At the PBEsol level, a (100) slab of theta-Al2O3 (C2/m) (11.5 Å film) shows an IP of 6.96 eV.
According to HSE06, a (001) slab of orthorhombic CsI3 (Pnma) (10.5 Å film) has an IP of 6.77 eV.
According to RPBE+D3, neutral Sn on the Ge site (Sn_Ge) in orthorhombic SnGe (Pmma) (32-atom cell, Ge-rich) (remark: doubtful: it includes the strain energy of another functional's geometry) has an E_form of -0.05 eV.
At the revPBE level, hexagonal CsNiF3 (P63/mmc) shows a max. atomic spin moment m_s of 1.641 μ_B. In experiments on it, the ordered moment is 2.26 μB (for Ni, neutron diffraction).
According to PBEsol, the (11-20) surface of Cd2SSe (R3m) (4.2 Å film) has a surface formation energy of 0.31 J m-2.
According to PBE, a (001) slab of cubic CuS2 (Pa-3) (11.5 Å film) has a density of states N(E) averaged over approximately E_F ± 0.2 eV of 0.432 states/eV per atom.
According to r²SCAN, the (11-20) surface of ilmenite NaSbO3 (R-3) (10.7 Å film) has a conduction band minimum below the vacuum level of 4.64 eV.
According to WC, the (11-20) surface of PtCoO2 (R-3m) (4.3 Å film) has a WF of 4.72 eV.
According to PBEsol, a (100) slab of wurtzite-derived beta-GaCuO2 (8.0 Å film) has a computed direct gap E_g,dir of 0.553 eV. As measured, GaCuO2 (Pna21) has an optical gap of 1.47 eV (at an unstated temperature, by diffuse reflectance, on a powder).
According to PW91, a Pb-on-Sc substitution (Pb_Sc) in tetragonal ScInN2 (P4/mmm) (1 in 8) (remark: doubtful: it includes the strain energy of another functional's geometry) has a substitution energy of 6.58 eV.
At the PBE level, a (100) slab of orthorhombic CsO3Cl (Pmn2_1) (13.1 Å film) shows an average nearest-neighbour interatomic distance of 1.845 angstrom, a film thickness (nucleus to nucleus) of 11.89 angstrom and a minimum interatomic distance of 1.506 angstrom.
At the r²SCAN level, orthorhombic PtCs2Cl3F3 (Fmm2) (remark: doubtful) shows an electron effective mass of 1.14 mₑ.
According to PBEsol, a (111) slab of awaruite (FeNi3) (8.1 Å film) has an average nearest-neighbour interatomic distance of 2.418 angstrom, a film thickness (nucleus to nucleus) of 5.984 angstrom and a minimum interatomic distance of 2.396 angstrom.
At the PET-MAD-S 1.6 (machine-learned potential) level, a neutral Ti vacancy defect (Vac_Ti) in orthorhombic TiHfSi4 (F222) (36-atom cell, from the pure elements) shows an E_form of 4.41 eV.
At the PBE level, tetragonal Al5Cu3Ni2 (P4/mmm) shows a computed band gap E_g of 0.00 eV.
At the PET-MAD-S 1.6+D3(BJ) (machine-learned potential) level, a two-dimensional (2D) nanosheet of monoclinic TiHf2S6 (C2/m) (1 layer) shows a cleavage energy of 0.39 J m-2.
At the PBEsol level, an As-on-P substitution (As_P) (next to 4 Mo and 2 Ti) in orthorhombic MoTiP2 (Imm2) (1 in 18) shows a substitution energy of 0.76 eV.
At the PBE+D3 level, monoclinic Si6C3SnGe2 (Cm) shows a computed band gap E_g of 0.00 eV.
According to r²SCAN, a (100) slab of tetragonal In5P3Sb2 (I-4m2) (4.3 Å film) (remark: doubtful: it includes the strain energy of another functional's geometry) has a surface formation energy of 0.46 J m-2.
According to HSE06, a (0001) slab of beta-Si3N4 (7.3 Å film) has a conduction band minimum below the vacuum level of 3.50 eV. In the lab, Si3N4 (amorphous) shows an electron affinity of 2.1 eV.
At the r²SCAN level, a (100) slab of rutile GeO2 (P4_2/mnm) (11.1 Å film) shows an IP of 8.80 eV.
At the PBE level, a (11-20) slab of N-phase NbNaO3 (10.8 Å film) shows an IP of 6.62 eV.
According to PBEsol, the (010) surface of W2GeSi3 (Amm2) (9.1 Å film) has a density of states N(E) averaged over approximately E_F ± 0.2 eV of 0.532 states/eV per atom.
At the PBEsol level, a (0001) slab of trigonal Te (4.0 Å film) shows a surface formation energy of 0.62 J m-2.
At the PBE level, an In-on-Sn substitution (In_Sn) (next to 4 Sn) in trigonal Sn2SiGe3 (P3m1) (1 in 12) shows a unit-cell edge length a of 4.196 angstrom, a c lattice constant of 21.31 angstrom, a mean dopant–neighbour distance over the 4 closest atoms of 2.777 angstrom and a lattice volume change on a per-atom basis of -0.419 %.
At the RPBE level, a Pb-on-Pt substitution (Pb_Pt) in orthorhombic NiPtGeSi (Pmn2_1) (1 in 8) shows a density of states N(E) averaged over approximately E_F ± 0.4 eV of 0.355 states/eV per atom.
At the r²SCAN level, a (11-20) surface slab of TaN (about 7 Å thick, with W for the outermost Ta) shows a density of states N(E) averaged over approximately E_F ± 0.2 eV of 0.464 states/eV per atom.
According to SevenNet-l3i5 (machine-learned potential), a two-dimensional (2D) nanosheet of monoclinic MoNbS4 (C2/m) (1 layer) (remark: doubtful: it includes the strain energy of another functional's geometry) has a ΔE_f of -0.95 eV/atom.
At the PBE level, rhombohedral ZrHfC2 (R-3m) shows a ΔE_f of -0.96 eV/atom.
At the LDA level, a Fe-on-Ga substitution (Fe_Ga) (site 7 of 8) in trigonal Ga8Se5S3 (P3m1) (1 in 24) (remark: doubtful: the moment doesn't fit the electron count, so bands are partly filled on this k-mesh) shows a net spin magnetisation per cell of 4.077 μ_B and a max. atomic spin moment m_s of 3.247 μ_B.
At the PBE level, a Pt-on-Ag substitution (Pt_Ag) (next to 1 Ag, 7 Cu and 4 Sn) in monoclinic Sn4Cu8Ag3Au (Cm) (1 in 6) shows a substitution energy of -0.88 eV.
According to vdW-DF, TaVO4 (Cmmm) has a net magnetization of 0.33 Bohr magnetons per atom.